TiCuGeSi (space group P4/nmm), (1 0 0) facet, thickness t = 5.4 Å by LDA → work function 4.59 eV
Sc4SiS3 (space group I4/mmm), P substituting for S (site 1 of 2), 1 in 12 by LDA (remark: doubtful: it includes the strain energy of another functional's geometry) → substitution energy 1.18 eV
In4Ga4Se7Te (space group P1), neutral Vac_Ga (site 2 of 4), 32-atom host supercell by LDA (remark: doubtful) → net spin moment of the cell 0.029 μB, largest spin moment on one atom 0.005 μB
Sr2In2O5 (space group C2/m) by PBEsol → elastic Debye temperature 386.1 K
Mg2PN3 (space group Cmc21), Re_Mg, 1 in every 16 substituted by AM05 (remark: doubtful) → calculated widest gap near the Fermi level 1.111 eV [observed: undoped Mg2PN3 (Cmc21): band gap = 5.0 eV (powder, diffuse reflectance)]
V3C (space group Cmcm), S_C, 1 in every 6 substituted by PBEsol+DMFT → largest lasting moment of a d shell in the paramagnet 0.160 μB, largest instantaneous moment of a d shell 1.860 μB
Cs2PdH2 (space group Pnnm), Pt substituting for Pd, 1 in 6 by r2SCAN → substitution energy -0.46 eV
PdAgO3 (space group Cmmm), C_O (3-fold site), 1 in every 18 substituted by r2SCAN+rVV10 (remark: doubtful: it includes the strain energy of another functional's geometry) → substitution energy 3.73 eV
CaLaAuZn (space group F-43m), (1 1 0) facet, thickness t = 5.2 Å by r2SCAN → work function 2.87 eV
ScHfCuGa (space group F-43m), neutral Ga_Sc, 32-atom host supercell by r2SCAN → mean outward shift of the defect site's first shell of neighbours -0.040 Å, largest shift of a host atom 0.114 Å
Cu5Co2PtNi6 (space group Cm) by PET-OMat-S (machine-learned potential) → volume 11.6 Å³ per atom
Mn4RhCo3 (space group I4/mmm), neutral Co_Rh, 32-atom cell, μi = μi(pure element) by r2SCAN → defect formation energy 0.47 eV